First-principles data

According to PET-OMat-S (machine-learned potential), ZnSnPSb (Cc) has a mean atomic volume of 28 Å³/atom.

At the HSE06 level, ordered ScHf1.5Zr0.5Zn3 (I4mm, #107) shows a mean atomic volume of 18 Å³/atom.

According to PET-MAD-S 1.6+D3(BJ) (machine-learned potential), ordered Hf0.5Zr0.5Cl2Br2 (P2, #3) has a mean atomic volume of 30 Å³/atom.

At the HSE06 level, ordered LaAl0.5Ga0.5 (Cmcm, #63) shows a mean atomic volume of 26 Å³/atom.

According to r²SCAN+D3(BJ), PdAgZn2 (Fm-3m) has a mean atomic volume of 14 Å³/atom.

At the GFN1-xTB (tight binding) level, Sn4Ge10SiC (P1, #1) shows a mean atomic volume of 24 Å³/atom.

At the r²SCAN level, PdNiCu2 (R-3m, #166) shows a mean atomic volume of 12 Å³/atom.

At the PBEsol level, Nb3MoIr6Co6 (Imm2) shows a mean atomic volume of 13 Å³/atom.

At the PBEsol level, CaMgSb (I4/mmm, #139) shows a mean atomic volume of 26 Å³/atom.

According to PBEsol, Mg2NiAg (Fm-3m, #225) has a mean atomic volume of 16 Å³/atom.

According to MACE-MPA-0 (machine-learned potential), Ac2Cu2O2SeS (Imma) has a mean atomic volume of 19 Å³/atom.

At the PET-OMat-S (machine-learned potential) level, MnAu6Ag2 (C2/m, #12) shows a mean atomic volume of 18 Å³/atom.

According to r²SCAN+rVV10+SOC, TlAt (thallium(I) astatide) (Fm-3m, #225) has a mean atomic volume of 43 Å³/atom.

At the PBEsol level, Ca2FeMoO6 (P21/c) shows a mean atomic volume of 11 Å³/atom. Experimentally, it has a volume of 11.52 Å³/atom (diffraction).

According to MS-PBEl, ordered K2PtTe0.5Se1.5 (Cm, #8) has a mean atomic volume of 30 Å³/atom.

According to r²SCAN, LiFeSi2O6 (C2/c) (remark: not the ground state) has a mean atomic volume of 10 Å³/atom. In the lab, LiFeSi2O6 (C2/c) shows a volume of 10.40 Å³/atom (diffraction).

At the MACE-MPA-0 (machine-learned potential) level, ordered In0.4Al0.6P0.6As0.4 (Imm2, #44) shows a mean atomic volume of 24 Å³/atom.

According to PET-OMat-S (machine-learned potential), Ti9AlGa5 (Cm, #8) has a mean atomic volume of 16 Å³/atom.

At the PET-OMAD-S (machine-learned potential) level, Ga4NbVP2O16 (I-4) shows a mean atomic volume of 17 Å³/atom.

At the AM05 level, RbLiSnBr6 (P312, #149) shows a mean atomic volume of 37 Å³/atom.

According to r²SCAN, BiAs7Se12 (Pm, #6) has a mean atomic volume of 27 Å³/atom.

According to PBEsol, Cu2In (Cmcm, #63) has a mean atomic volume of 15 Å³/atom.

According to r²SCAN, Ca3EuP2Br2 (Pm) has a mean atomic volume of 28 Å³/atom.

According to rVV10, ordered MoBr3.5Cl0.5 (Cm, #8) has a mean atomic volume of 27 Å³/atom.

At the r²SCAN level, RhZn2Al6 (P-62m, #189) shows a mean atomic volume of 15 Å³/atom.

According to PET-MAD-S 1.6+D3(BJ) (machine-learned potential), ordered InAs0.25P0.125Sb0.625 (Cm, #8) has a mean atomic volume of 31 Å³/atom.

At the r²SCAN level, Ag2ZrCl6 (R-3, #148) shows a mean atomic volume of 25 Å³/atom.

According to r²SCAN, PdAuSn6Sb2 (C2, #5) has a mean atomic volume of 25 Å³/atom.

According to PBEsol, Nb5Au (Cmmm, #65) has a mean atomic volume of 17 Å³/atom.

At the PET-MAD-S 1.6 (machine-learned potential) level, Ti2Nb3N5 (C2/m, #12) shows a mean atomic volume of 10 Å³/atom.

According to r²SCAN, V3W (Immm, #71) has a mean atomic volume of 14 Å³/atom.

According to MACE-MPA-0 (machine-learned potential), LuO2 (C2/m, #12) has a mean atomic volume of 12 Å³/atom.